DFT results

| formula | space group | case | functional | remark | result | measured |
|---|---|---|---|---|---|---|
| CH₃F₂NOS | #2 | under 0.5 GPa pressure | B1WC | - | computed minimum direct energy gap 6.985 eV | - |
| C₁₈H₁₀Cl₂O₂S₂ | #2 | - | TASK | doubtful | electron effective mass 5.88 m0 | - |
| Pd₂Pt₆In | #44 | +2.25% equibiaxial strain in (100) | optB88-vdW | - | computed electronic band gap 0.0 eV | - |
| IrRhNiAg | #35 | - | hybrid DFT (HSE06) | - | computed electronic band gap 0.0 eV | - |
| Ni₃Zn | #139 | - | DFT-PBEsol | - | net magnetization 0.3 μB per atom | - |
| Fe₄Pd₄Co₅ | #87 | - | EAM (force field) | - | stiffness matrix element C44 84.38 GPa; ν_VRH 0.374; speed of sound (longitudinal, polycrystalline) 4.879 km s⁻¹; transverse acoustic velocity vT in polycrystalline form 2.185 km s⁻¹; Debye characteristic temperature from elastic data 315.6 K | - |
| LaSeH | #187 | - | WC | without LO-TO splitting | highest optical phonon frequency at Γ 1043 1/cm | - |
| Li2GaMnSe4 | P2/m | spins alternating (001) planes | DFT (r2SCAN) | doubtful: it includes the strain energy of another functional's geometry | E − EFM (FM-initialized reference) 32.19 meV per Mn atom | - |
| Sc₆WO₁₂ | #148 | under 3 GPa pressure | DFT-PBEsol | - | average volume per atom 11 Å^3/atom | Sc6WO12 (R-3) at ambient pressure: volume 11.64 Å³/atom (diffraction) |
| Li₂BeSn | #216 | - | sX-LDA | - | density of states within about 0.2 eV of the Fermi energy 0.026 states/eV per atom | - |
| Nb₈Cd | #139 | - | SevenNet-0 (machine-learned potential) | - | average volume per atom 19 Å^3/atom | - |
| PtLi5 | C2/m | - | SevenNet-0 (machine-learned potential) | without LO-TO splitting | highest optical phonon frequency at Γ 362 1/cm | - |
| Li₂SrCrO₄ | #121 | - | LC-ωPBE | - | net magnetization 0.2 μB per atom | - |
| MnFe₂Ni | #123 | -0.8% equibiaxial strain in (001) | MACE-MPA-0 (machine-learned potential) | - | total energy per atom referenced to zero strain 1.307 meV/atom; mean in-plane stress σ∥ (positive = tensile) -2.350 GPa | - |
| copper aluminum diselenide (CuAlSe₂) | #31 | - | DFT-PBEsol | - | computed electronic band gap 0.0 eV | CuAlSe2 (chalcopyrite, I-42d): band gap 2.67 eV (298 K) |
| In₂Ga₅PSb₆ | #160 | +1.2% [0001] uniaxial strain | DFT (r2SCAN) | - | unit-cell edge length a 4.347 angstrom; lattice parameter c 75.90 angstrom; density 5.373 g/cm3; mean nearest-neighbour (NN) spacing 2.640 angstrom; d_min(In–first shell) 2.759 angstrom; longest In–neighbour distance in the first coordination sphere 2.841 angstrom | - |
| Se | R-3m | at 4 GPa | r²SCAN+D3(BJ) | - | unit-cell edge length a 3.303 angstrom; lattice parameter c 14.80 angstrom; density 5.628 g/cm3; mean nearest-neighbour (NN) spacing 2.149 angstrom; d_min(Se–first shell) 2.149 angstrom; longest Se–neighbour distance in the first coordination sphere 2.149 angstrom | Se (gray (metallic), hexagonal, P3121) at ambient pressure: density 4.81 g/cm³ (293 K) |
| SrMg₃PbN₄ | #1 | P1 ordering, 46% unlike pairs | SCAN | doubtful: it includes the strain energy of another functional's geometry | relative energy vs. the Cm ordering with 46% heteroatomic pairs 7.599 meV/atom | - |
| Pb₂SiGe₂ | #8 | - | DFT (r2SCAN) | doubtful: the k-mesh, or the interpolation on it, may be too coarse | density of states within about 0.2 eV of the Fermi energy 0.143 states/eV per atom | - |
| Cr₂MoSe₄Te₂ | #156 | under 3 GPa pressure | DFT (LDA) | not the ground state; doubtful | computed electronic band gap 0.0 eV | - |
| Ti₄Co₂LiIn₄ | #10 | - | SevenNet-l3i5 (machine-learned potential) | - | bulk modulus B 82 GPa | - |
| Mo₂CrPdN | #123 | - | HSE12s | doubtful | net magnetization 0.2 μB per atom | - |
| ordered Mo₀.₅W₀.₅N | #187 | under 5 GPa pressure | DFT (r2SCAN) | - | average volume per atom 10 Å^3/atom | - |
| magnesium germanium arsenide (MgGeAs₂) | #115 | - | hybrid DFT (HSE06) | doubtful | computed electronic band gap 0.3 eV | - |
| NaCaIrH₆ | #129 | +1.6% equibiaxial strain in (001) | hybrid DFT (HSE06) | doubtful | directionally averaged hole effective mass (harmonic mean) 2.704 m0 | - |
| ordered In₀.₆Al₀.₄As₀.₄Sb₀.₆ | #160 | -3% equibiaxial strain in (0001) | DFT (r2SCAN) | - | average volume per atom 29 Å^3/atom | - |
| PdNi3Si2 | P-6m2 | - | DFT-PBEsol | - | ΔHf -0.5 eV/atom | - |
| Lu₂Fe₂O₃Se₂ | #139 | - | DFT-PBEsol | - | density of states within about 0.2 eV of the Fermi energy 0.523 states/eV per atom; near-EF spin polarization -47.05 %; maximum site-projected spin moment 2.587 μ_B | - |
| cesium hexachlorotantalate (CsTaCl₆) | #148 | - | PET-MAD-S 1.6 (machine-learned potential) | - | average volume per atom 32 Å^3/atom | - |
| phosphorus trifluoride (PF₃) | #40 | -0.75% equibiaxial strain in (100) | DFT (LDA) | - | computed minimum direct energy gap 5.640 eV | - |
| In4AlP3As2 | I-4m2 | on the lattice of In4AlP3Sb2 | DFT-PBEsol | - | modulus of rigidity (Hill average) 30.33 GPa; Hill-averaged Young's modulus 72.93 GPa; stiffness matrix element C11 86.15 GPa; stiffness matrix element C12 10.28 GPa; stiffness matrix element C13 26.58 GPa; stiffness matrix element C33 68.49 GPa | - |
| paraelectric barium aluminate | - | +2.4% equibiaxial strain in (0001) | optPBE-vdW | - | total energy per atom referenced to zero strain 9.053 meV/atom; mean in-plane stress σ∥ (positive = tensile) 4.034 GPa | - |